First-principles data

* ZrLi(100) slab in P4/nmm, 4.5 Å thick film: PBEsol work function 3.33 eV
* FeNi2Ge in P4/mmm, Bi substituting for Ge, 12.5% Bi: PBEsol (remark: not the ground state) density of electronic states g(E) within roughly 0.4 eV on either side of the Fermi level 0.895 states/eV per atom, near-E_F spin polarization -49.67 %, cell spin magnetic moment 18.39 Bohr magnetons, largest single-site spin moment (m_max) 2.125 Bohr magnetons
* CoNiSi4 in P4/mmm: PBE length of lattice vector a 3.807 Å, lattice constant c 5.378 Å
* BeCdSn2P4(100) slab in I-4, 8.5 Å thick film: PBE+D3 ionization potential (IP) 4.68 eV
* YTh3N4 in Pm-3m: PBEsol (remark: doubtful) enthalpy of mixing ΔH_mix from the Fm-3m end members ThN and YN 16.05 meV per atom
* PtPdSi in C2/m, (010) surface, 7.9 Å film: r2SCAN density of electronic states g(E) within roughly 0.2 eV on either side of the Fermi level 0.513 states/eV per atom
* Si4CGe3 in R3m, Co_Si center (next to 1 C), substitution level 1/16: LDA energy of substitution 1.08 eV
* Sn2S3Se in Pmn2_1: PBE+D3(BJ) volume per atom 23.3 A^3/atom
* W2Si3Ge(010) slab in Amm2, 4.6 Å thick film: PBE work function 4.62 eV
* 3R-GaSe, Bi_Se center (site 2 of 2), substitution level 1/14: revPBE+D3(BJ) (remark: doubtful: it includes the strain energy of another functional's geometry) energy of substitution 2.07 eV
* In6Ga6TeS2Se9 in P31m: LDA (remark: doubtful: it includes the strain energy of another functional's geometry) enthalpy of mixing ΔH_mix from the P3m1 end members In2Ga2SSe3 and In2Ga2TeSe3 -5.154 meV per atom
* TlGaSeTe in P-6m2, As_Te center, substitution level 1/8: PET-OMat-S+D3(BJ) (machine-learned potential) energy of substitution 0.88 eV
* Mg4SSeTe2 in Pm, P_Se center, substitution level 1/4: PBE+D3(BJ) (remark: doubtful: it includes the strain energy of another functional's geometry) energy of substitution 2.73 eV
* Ta2CN(11-20) slab in P3m1, 6.5 Å thick film: LDA work function 4.11 eV
* Nb2CN(100) slab in Imm2, 7.5 Å thick film: PET-OMat-S (machine-learned potential) surface energy per unit area 2.67 J/m²
* In2SeS in R3m, sheet, thickness of 2 layers: PBE+D3(BJ) mean NN distance 2.593 Å, z_max − z_min of the atomic positions 13.46 Å, average spacing between adjacent layers 8.189 Å
* YB2C2 in P4/mbm, Sc_Y center, substitution level 1/8: LAK density of electronic states g(E) within roughly 0.4 eV on either side of the Fermi level 0.170 states/eV per atom
* SnGeSSe3 in Pm, neutral V_Se center (site 2 of 6), relative to the pure elements, supercell of 24 atoms: PBEsol+D3 (remark: doubtful: it includes the strain energy of another functional's geometry) energy of formation 1.40 eV
* Cs4SnGeICl11 in Cm: PBEsol volume per atom 31.6 A^3/atom
* cubic BAs(110) slab in F-43m, 6.8 Å thick film: PBE0@PBE calculated direct band gap 3.099 eV; vs experiment: bulk BAs (zinc blende, F-43m): smallest direct gap 4.12 eV (300 K, spectroscopic ellipsometry)
* SnGeSiN4 in P21/m, (010) surface, 6.3 Å film: r2SCAN surface energy per unit area 1.97 J/m²
* GeSi3O8 in Cmmm, neutral O vacancy (site 1 of 3), 24-atom cell, from the pure elements: PBE energy of formation 4.94 eV
* SrAlSiH in P3m1: HSE06@PBE calculated E_g 1.16 eV; vs experiment: band gap 0.63 eV (powder, optical absorption)
* alpha-cristobalite-like CO2(001) slab, 16.9 Å thick film: B3LYP calculated direct band gap 8.082 eV